[DFT (r2SCAN)] Nb3Li2O3 (space group C2/m, monoclinic): average volume per atom = 11.9 Å³/atom
[r²SCAN+U] ZrPdCoO6 (space group P2_1/c, monoclinic): average volume per atom = 10.2 Å³/atom
[r²SCAN+rVV10] NbTeF2 (space group C2/m, monoclinic): average volume per atom = 18.4 Å³/atom
[r²SCAN+rVV10] VMg2Se4F (space group Pm, monoclinic): average volume per atom = 19.3 Å³/atom
[DFT (r2SCAN)] FeMn9 (space group P4/mmm, tetragonal): average volume per atom = 14.2 Å³/atom
[r²SCAN+rVV10] SnZr2O5 (space group P2_1/c, monoclinic): average volume per atom = 13.1 Å³/atom
[DFT (r2SCAN)] SnMn2Ge (space group P-6m2, hexagonal): average volume per atom = 18.4 Å³/atom
[DFT (r2SCAN)] GaMn2YGe (space group I4mm, tetragonal): average volume per atom = 18.1 Å³/atom
[r²SCAN+rVV10] Nb2GaAgS5 (space group P3m1, trigonal): average volume per atom = 19.0 Å³/atom
[r²SCAN+U+rVV10] RhGaFeCuO5 (space group Cmc2_1, orthorhombic): average volume per atom = 10.0 Å³/atom
[DFT-PBEsol] Ti5B4S3 (space group P-6m2): average volume per atom = 11.2 Å³/atom
[r²SCAN+rVV10] MoSnO4 (space group P2_13, cubic): average volume per atom = 15.6 Å³/atom
[DFT (r2SCAN)] WB6 (space group Pmm2, orthorhombic): average volume per atom = 8.4 Å³/atom
[r²SCAN+rVV10] Li2C2O4·10H2O (space group P-1, triclinic): average volume per atom = 7.6 Å³/atom
[DFT (r2SCAN)] MnFe4N5 (space group R3m): average volume per atom = 10.9 Å³/atom
[r²SCAN+rVV10] PtOF2 (space group Pbcn, orthorhombic): average volume per atom = 12.2 Å³/atom
[DFT (r2SCAN)] SnSr2C3 (space group C2/m, monoclinic): average volume per atom = 23.0 Å³/atom
[r²SCAN+rVV10] ErH2(BH4) (space group P-1): average volume per atom = 8.4 Å³/atom
[DFT (r2SCAN)] MnFeSi5 (space group Pm): average volume per atom = 13.1 Å³/atom
[DFT (r2SCAN)] AlGa4As5 (space group I-4m2, tetragonal): average volume per atom = 22.8 Å³/atom
[DFT-PBEsol] Ba-122 (Fe2BaAs2): average volume per atom = 19.0 Å³/atom [lab value: volume = 20.43 Å³/atom (293 K, diffraction)]
[r²SCAN+rVV10] GeSbSe4 (space group P-1, triclinic): average volume per atom = 28.3 Å³/atom
[r²SCAN+rVV10] CuTiTeO5 (space group P-1): average volume per atom = 12.4 Å³/atom
[r²SCAN+rVV10] AuRhGe2S6 (space group P21/c): average volume per atom = 20.3 Å³/atom